Simulation summary

We ran PBE on the point defect Pb_Hf in HfWN2 (P-6m2, no. 187) (substitution level 1/9) and found that its lattice constant a is 2.952 angstrom, its c is 5.991 angstrom, its average distance from the dopant site to its 6 nearest neighbors is 2.525 angstrom and its relative change in volume per atom is 1.856 %. When lanthanum oxyselenide (La2O2Se) (P-3m1, no. 164) is calculated with PBEsol, the lattice constant a is 4.047 angstrom and the c is 7.094 angstrom. In experiments on it, a = 4.07, c = 7.124 Å (hexagonal La2O3 type). We ran PBEsol on Ti3NbCo8 (P-4m2, no. 115) and found that its lattice constant a is 4.644 angstrom and its c is 6.568 angstrom. We ran PBEsol on the point defect B_C (site 2 of 5) in 15R-silicon carbide (R3m, no. 160) (substitution level 1/20) and found that its lattice constant a is 3.086 angstrom, its c is 38.06 angstrom, its average distance from the dopant site to its 4 nearest neighbors is 1.950 angstrom and its relative change in volume per atom is 1.091 %. When orthorhombic chromium vanadate is calculated with PBE, the lattice constant a is 5.585 angstrom, the lattice parameter b is 8.355 angstrom and the c is 6.103 angstrom. Experiment gives it a = 5.589, b = 8.252, c = 5.993 Å (on the paper's own axes). We ran PBE on the point defect P_As (site 1 of 2) in Al3As2Sb (P3m1, no. 156) (substitution level 1/8) and found that its lattice constant a is 4.158 angstrom, its c is 10.20 angstrom, its average distance from the dopant site to its 4 nearest neighbors is 2.447 angstrom and its relative change in volume per atom is -1.014 %. When the point defect Bi_Mo (site 2 of 2) in molybdenum mononitride (MoN) (P63/mmc, no. 194) (substitution level 1/16) is calculated with PBE, the lattice constant a is 2.886 angstrom, the c is 11.63 angstrom, the average distance from the dopant site to its 6 nearest neighbors is 2.437 angstrom and the relative change in volume per atom is 3.822 %. When the point defect Sb_Sn in PbSnI4 (R-3m, no. 166) (substitution level 1/4) is calculated with PBE+D3(BJ), the lattice constant a is 4.556 angstrom, the c is 41.36 angstrom, the average distance from the dopant site to its 6 nearest neighbors is 3.136 angstrom and the relative change in volume per atom is 0.436 %.